WC gives the (100) surface of In2GaP3 (space group I-4m2) (6.1 Å film) a valence band maximum below the vacuum level of 5.05 eV. hybrid DFT (HSE06) predicts that In₃GaSbN₃ (space group Pm) has a computed bandgap of 0.00 eV. PBE+D3(BJ) gives In₉Ga₃Se₉Te₂S (space group P31m) a ΔE_f of -0.44 eV/atom. r2SCAN+rVV10 predicts that an ultrathin sheet of MgSn₂O₃ (space group C2/m) (thickness 1 layer) has an electron affinity χ of 2.52 eV. DFT (LDA) predicts that an ultrathin sheet of Sn₃SSe₅ (space group Cm) (thickness 1 layer) (remark: doubtful) has an electron affinity χ of 5.46 eV. DFT-PBE predicts that the (010) surface plane of GeSi₂ (space group Imm2) (H-terminated 5.9 Å slab) has an electron affinity χ of 3.35 eV. PBE+D3(BJ) gives a Te dopant on a S site (TeS) (next to 3 W) in ordered W₀.₅Mo₀.₅SSe (space group P3m1) (1/8 substitution) a computed maximum bandgap in the neighbourhood of the Fermi energy of 0.687 eV and a computed occupied-unoccupied gap of 0.687 eV. As measured, W0.5Mo0.5SSe (alloy, P63/mmc) has an optical gap of 1.74 eV (nanostructure, UV-Vis absorbance). DFT (r2SCAN) gives the (110) surface of rutile SnO2 (space group P42/mnm) (10.1 Å film) an electron affinity χ of 6.44 eV. Experimentally, SnO2 (P42/mnm) has an electron affinity of 4.9 eV.